Simulation summary

- pyrochlore In2Ge2O7, (110) plane strained biaxially by +0.5%: GGA-PBE theoretical band gap 1.02 eV; vs experiment: unstrained In2Ge2O7 (C2/m): band gap = 4.43 eV
- Cu4Ni (No. 166): EAM (force field) (remark: without LO-TO splitting) highest zone-center phonon frequency 280 cm-1
- Cr3Se4 (No. 12), ferromagnetic: GGA-PBEsol theoretical band gap 0.00 eV
- quartz-type GaPO4, uniaxial strain ε = -1.5% along [11-20]: PET-OMAD-S (machine-learned potential) energy relative to the unstrained cell 0.500 meV/atom, uniaxial stress, positive in tension -0.801 GPa
- hexagonal WO3 (No. 191), uniaxial strain ε = -1.6% along [0001]: GGA-PBEsol energy relative to the unstrained cell 7.823 meV/atom, uniaxial stress, positive in tension -10.24 GPa
- ZrSi3O8 (P2/m): GGA-PBE density 4.546 g/cm³, mean distance to the nearest neighbour 1.835 Å, lattice constant a 4.380 Å, lattice constant b 2.833 Å, lattice constant c 8.933 Å, β of the conventional cell 90.20 °
- NiPdSi2 (No. 11), (001) plane strained biaxially by +1.5%: rSCAN density of states within about 0.2 eV of the Fermi level 0.275 states/eV per atom
- K3Rb2Cl5 (No. 12), (010) plane strained biaxially by +1.2%: SevenNet-0 (machine-learned potential) energy relative to the unstrained cell 0.620 meV/atom, mean in-plane stress, positive in tension 0.266 GPa
- SnPtS4, sheet, +1% biaxial strain in its plane: GGA-PBEsol energy relative to the unstrained cell 2.358 meV/atom, mean in-plane stress, positive in tension 0.982 N/m
- Al2Ga3InN6 (No. 115), (001) plane strained biaxially by +1.5%: GGA-PBE strain normal to the (001) plane -1.692 %
- gray As: GGA-PBEsol volume 20.9 Å³/atom; vs experiment: volume = 21.52 Å³/atom (299 K, diffraction)
- rock-salt LaTe: PET-MAD-S 1.6 (machine-learned potential) volume 33.5 Å³/atom; vs experiment: volume = 33.32 Å³/atom (diffraction)